DFT results

When monoclinic Ga2TeSe2 (Cc, #9) is calculated with DFT-HSE06, the computed VBM–CBM gap is 1.13 eV.

When rhombohedral magnesium zirconate (R3c, #161) is calculated with evGW0, the computed VBM–CBM gap is 7.61 eV.

We ran DFT-HSE06 on triclinic Hg7Cd8OsTe8S8 (P1, #1) and found that its computed VBM–CBM gap is 0.53 eV.

We ran DFT-HSE06 on Cs2HfO3 (Cmcm) and found that its computed VBM–CBM gap is 5.54 eV.

When orthorhombic Cu2SnTeSe2 (Imm2, #44) is calculated with DFT-HSE06, the computed VBM–CBM gap is 0.54 eV.

When rhombohedral AgScSe2 (R3m, #160) is calculated with DFT-HSE06, the computed VBM–CBM gap is 1.73 eV.

When monoclinic RbGdPdO3 (C2/m, #12) is calculated with r2SCAN+rVV10, the computed VBM–CBM gap is 0.93 eV.

We ran an optimally tuned hybrid with spin-orbit coupling on rhombohedral Sr4HfO6 (R-3c, #167) and found that its computed VBM–CBM gap is 6.20 eV.

When tetragonal Cu4TiS4 (I-42m, #121) is calculated with an optimally tuned hybrid with spin-orbit coupling, the computed VBM–CBM gap is 2.40 eV.

We ran r2SCAN+rVV10 on AgMgInSe3 (Cm) and found that its computed VBM–CBM gap is 0.64 eV.

We ran DFT-HSE06 on tetragonal lithium hexafluorotitanate (P4_2/mnm, #136) and found that its computed VBM–CBM gap is 6.90 eV.

When orthorhombic HgZn2Te2S (Cmc2_1, #36) is calculated with DFT-HSE06, the computed VBM–CBM gap is 1.61 eV.

When monoclinic Ba2Zr3Nb4O18 (P2_1/c, #14) is calculated with GW (G0W0@r2SCAN), the computed VBM–CBM gap is 5.26 eV.

We ran DFT-HSE06 on N-niobium pentoxide and found that its computed VBM–CBM gap is 3.19 eV. In the lab, Nb2O5 (phase not stated) shows a band gap of 3.41 eV.

When MgZr4C3 (P63/mmc) is calculated with DFT-r2SCAN, the computed VBM–CBM gap is 0.00 eV.

When Pb4SnS5 (I4/mmm) is calculated with DFT-HSE06 (remark: without spin-orbit coupling), the computed VBM–CBM gap is 0.38 eV. Experiment gives Pb0.8Sn0.2S (alloy, Pnma) a band gap of 1.22 eV (295 K, diffuse reflectance).

We ran DFT-HSE06 on rhombohedral YCr(BO3)2 (R-3, #148) and found that its computed VBM–CBM gap is 5.18 eV.

When tetragonal AgZn2BO4 (I-4, #82) is calculated with DFT-HSE06, the computed VBM–CBM gap is 2.02 eV.

When orthorhombic ZnGaPS (Pmm2, #25) is calculated with DFT-HSE06, the computed VBM–CBM gap is 1.74 eV.

When triclinic Bi24VSb7Te48 (P1, #1) is calculated with r2SCAN+rVV10, the computed VBM–CBM gap is 0.43 eV.

We ran DFT-HSE06 on orthorhombic Cd2Ga2O5 (Pbca, #61) and found that its computed VBM–CBM gap is 2.35 eV.

We ran DFT-HSE06 on tetragonal ordered CdSe0.5S0.5 (P-4m2, #115) and found that its computed VBM–CBM gap is 1.76 eV.

When monoclinic K2Ag4Se3 (C2/m, #12) is calculated with HSE06 with spin-orbit coupling, the computed VBM–CBM gap is 0.62 eV.

We ran DD-RSH-CAM with spin-orbit coupling on orthorhombic LiZnCl3 (Cmc2_1, #36) and found that its computed VBM–CBM gap is 8.18 eV.